DFT results

DFT (r2SCAN) run on GaIrS (space group Pmn21) finished: mean electron mass = 0.57 electron masses
DFT-PBEsol run on NaCd2GaSe4 (space group I-4) finished: hole mass (harmonic mean over directions) = 0.334 m_e, shear modulus (Hill average) = 11.92 GPa, Young's modulus (Hill average) = 32.79 GPa, elastic constant C11 = 52.48 GPa, elastic constant C12 = 38.53 GPa
DFT-PBEsol run on β-Y2Si2O7 finished: elastic Debye temperature = 545.3 K
DFT (r2SCAN) run on NbLu2LiO6 (space group R3), on the lattice of LiSc2NbO6 finished: mean distance to the nearest neighbour = 1.981 Å, mean distance from the Lu site to its 6 nearest neighbours = 2.197 Å
DFT (LDA) run on In2Si4O11 (space group P-1) (remark: doubtful: it includes the strain energy of another functional's geometry) finished: energy of formation = -2.59 eV per atom
hybrid DFT (HSE06) run on InGaAl4P2Bi4 (space group Cm) finished: calculated smallest direct gap = 0.302 eV, hole mass (harmonic mean over directions) = 0.057 m_e
DFT-PBEsol run on KLiMg3O4 (space group Cm) finished: transverse speed of sound in a polycrystal = 3.976 km/s, elastic Debye temperature = 569.7 K
SCAN run on V6CoSe2 (space group P-62m), on the lattice of Ti6CoSe2 (remark: doubtful) finished: net moment = 0.14 μB per atom
hybrid DFT (HSE06) run on WIn6O12 (space group R-3), +3% biaxial strain in the (0001) plane finished: calculated band gap = 3.44 eV
HISS run on Mo4RuNb (space group P3m1) finished: density of states within about 0.2 eV of the Fermi level = 0.547 states/eV per atom
hybrid DFT (HSE06) run on ordered Sn0.25Ge0.75O (space group P1), +2.25% biaxial strain in the (001) plane finished: calculated smallest direct gap = 2.314 eV
DFT (LDA) run on Sr3SeTe2 (space group P-3m1) finished: elastic Debye temperature = 233.3 K
PET-OMAD-S+D3(BJ) (machine-learned potential) run on Cs2GeClBr5 (space group I4mm) finished: volume = 30.0 Å³ per atom
optB88-vdW run on CuTi3 (space group I4/mmm) (remark: doubtful: it includes the strain energy of another functional's geometry) finished: energy of formation = -0.01 eV per atom
evGW0@r²SCAN run on BiTlTe2 (space group R3m) finished: calculated band gap = 1.04 eV
hybrid DFT (HSE06) run on Ni3Sc2Y (space group P4/mmm) finished: density of states within about 0.2 eV of the Fermi level = 0.551 states/eV per atom
SevenNet-l3i5+D3(BJ) (machine-learned potential) run on K2SrOsO6 (space group Fm-3m) (remark: without LO-TO splitting) finished: top optical phonon = 801 cm⁻¹
PET-MAD-S 1.6 (machine-learned potential) run on LiK2F3 (space group C2/c) (remark: doubtful: the cell and its end members may not have kept one structure) finished: energy of mixing from KF and LiF in the Fm-3m structure = 118.3 meV/atom
hybrid DFT (HSE06) run on A15 Cr3Ge, -2% biaxial strain in the (001) plane finished: volume = 11.2 Å³ per atom
r²SCAN-L run on CuWTi2 (space group P4/mmm) finished: energy of formation = -0.05 eV per atom
mBEEF run on BiLiSr (space group I41md) (remark: doubtful: it includes the strain energy of another functional's geometry) finished: energy of formation = -0.81 eV per atom
rMS-RPBEl run on TaTiBa2O6 (space group Fm-3m) finished: calculated band gap = 0.00 eV
optPBE-vdW run on 3R-MoS2 (space group R3m) finished: lowest optical phonon at the zone centre (negative if imaginary) = 273.3 cm⁻¹
DFT (r2SCAN) run on AgLuYO2 (space group I4mm) (remark: without LO-TO splitting) finished: top optical phonon = 542 cm⁻¹
DFT (r2SCAN) run on NbCsNa2O4 (space group I-42m), -3% biaxial strain in the (001) plane finished: lowest optical phonon at the zone centre (negative if imaginary) = 89.86 cm⁻¹, mean electronic relative permittivity = 2.861, long-wavelength refractive index (mean over directions) = 1.692, birefringence (extraordinary less ordinary index) = 0.008
PET-OMAD-S (machine-learned potential) run on MgZrPdAg (space group F-43m) finished: shear modulus (Hill average) = 34.22 GPa, Young's modulus (Hill average) = 93.08 GPa, elastic constant C11 = 139.3 GPa, elastic constant C12 = 96.80 GPa, elastic constant C44 = 47.09 GPa, Poisson's ratio (Hill average) = 0.360
HISS run on Pd3Ge (space group I4/mcm) finished: calculated band gap = 0.00 eV
DFT-PBEsol run on InPt2Ba (space group R-3m) (remark: without LO-TO splitting) finished: top optical phonon = 189 cm⁻¹
DFT-PBEsol run on In5AgSe8 (space group P-42m) finished: volume = 27.8 Å³ per atom [lab value: volume 27.86 Å³/atom (diffraction)]
revTPSS run on TiAlC2 (space group P4/mmm) finished: calculated band gap = 0.00 eV
DFT-PBEsol run on SiC (space group Imm2), -1.6% biaxial strain in the (100) plane (remark: without LO-TO splitting) finished: top optical phonon = 966 cm⁻¹ [lab value: unstrained SiC (3-layer polytype, F-43m): highest zone-centre phonon 795 cm⁻¹ (Raman)]
DFT (r2SCAN) run on AlB3P4 (space group R3m) finished: lattice constant a = 3.349 Å, lattice constant c = 33.73 Å, density = 2.787 g/cm³, mean distance to the nearest neighbour = 2.007 Å